Calculated properties

When CaSrSb2As2 [Pm] is calculated with DFT-PBEsol, the volume per atom is 26.4 Å³/atom.
We ran DFT (LDA) on MgCd4Se2Te3 [R3m] and found that its volume per atom is 31.0 Å³/atom.
When Zn₂TiSi [C2/m] is calculated with HSE12+SOC, the volume per atom is 14.2 Å³/atom.
We ran GFN1-xTB (tight binding) on Ga₄PN₃ [R3m] and found that its volume per atom is 15.5 Å³/atom.
When Nb2C [Pnnm] is calculated with DFT (r2SCAN), the volume per atom is 14.0 Å³/atom.
When GaRhRuZr [F4̄3m] is calculated with DFT-PBEsol, the volume per atom is 15.1 Å³/atom.
When AlCdAgTe₃ [Cm] is calculated with hybrid DFT (HSE06), the volume per atom is 32.4 Å³/atom.
We ran r2SCAN+D3(BJ) on elemental sulfur [C222₁] and found that its volume per atom is 24.8 Å³/atom. In experiments on S (Fddd), the volume is 25.76 Å³/atom (298 K, diffraction).
When AlCo₃Y₂ [R3̄m] is calculated with DFT (r2SCAN), the volume per atom is 15.7 Å³/atom.
We ran DFT (r2SCAN) on La₃O₄I [P4/mmm] and found that its volume per atom is 21.1 Å³/atom.
We ran r2SCAN+D3(BJ) on ScBrI₂ [Cm] and found that its volume per atom is 42.8 Å³/atom.
We ran DFT-PBEsol on Ba2CaB2O6 [R-3m] and found that its volume per atom is 13.6 Å³/atom. As measured, Ba2CaB2O6 (C2/m) has a volume of 13.76 Å³/atom (diffraction).